Simulation summary

## Mo4S3O5, sheet
DFT (r2SCAN) results
calculated band gap: 1.09 eV

## Fe2CoAl (P4/mmm)
DFT-LDA results
DOS within ~0.2 eV of EF: 0.982 states/eV per atom
mean Fermi velocity ⟨vF⟩: 2.309 10⁵ m/s
DOS spin polarization near EF: -56.68 %
maximum atom-resolved spin moment: 1.874 μ_B

## hexagonal gallium(II) sulfide, (0001) biaxial strain, ε = -1.6%
PBE+D3(BJ) results
volume per atom: 20.9 Å³/atom
lab value: unstrained GaS (P63/mmc): volume 21.57 Å³/atom (diffraction)

## Sn3Ge4C (P3m1), (10-10) biaxial strain, ε = -1.5%
DFT (PBE) results
c lattice constant: 13.47 Å
mass density: 5.619 g/cc
mean nearest-neighbour distance: 2.398 Å
shortest Ge–neighbor distance in the first coordination shell: 2.026 Å
maximum first-shell bond length around germanium: 2.661 Å
strain along the (10-10) plane normal: 0.952 %

## beta-germanium nitride (P6_3/m), (0001) biaxial strain, ε = +1%
DFT (PBE) results
volume per atom: 12.9 Å³/atom

## HfGeTi2O8 (Pmm2), (001) biaxial strain, ε = -2%
r2SCAN+rVV10 results
volume per atom: 10.8 Å³/atom

## GaBAsSb (Immm)
PET-OMAD-S (machine-learned potential) results
arithmetic mean of the Voigt and Reuss shear moduli: 25.94 GPa
aggregate Young's modulus Y (VRH): 70.43 GPa
Poisson's ratio νH in the Hill approximation: 0.357
longitudinal acoustic velocity (polycrystalline average): 4.283 km/s
polycrystalline shear wave velocity: 2.017 km/s
Debye temperature from elastic wave velocities: 257.7 K

## rock-salt ZrN (Fm-3m), +2.4% biaxial strain in the (001) plane
DFT (PBEsol) results
DOS within ~0.2 eV of EF: 0.339 states/eV per atom
mean Fermi velocity ⟨vF⟩: 9.869 10⁵ m/s
strain energy: 25.70 meV/atom
mean in-plane normal stress in the tension-positive convention: 13.50 GPa

## 2H-silicon carbide (P6_3mc), pressurized to 15 GPa
DFT (PBEsol) results
volume per atom: 9.7 Å³/atom
lab value: SiC (P63mc) at ambient pressure: volume 10.34 Å³/atom (diffraction)

## CoAg (R-3m)
DFT (r2SCAN) results
remark: doubtful: it includes the strain energy of another functional's geometry
relative energy E_rel (reference: Cmmm structure): -32.16 meV/atom

## selenium (P3_121), (0001) biaxial strain, ε = +1.2%
revPBE+D3(BJ) results
strain energy: 0.871 meV/atom
mean in-plane normal stress in the tension-positive convention: 0.484 GPa

## Ga2CS (P3m1), (0001) biaxial strain, ε = +3%
DFT-LDA results
strain energy: 23.15 meV/atom
mean in-plane normal stress in the tension-positive convention: 7.504 GPa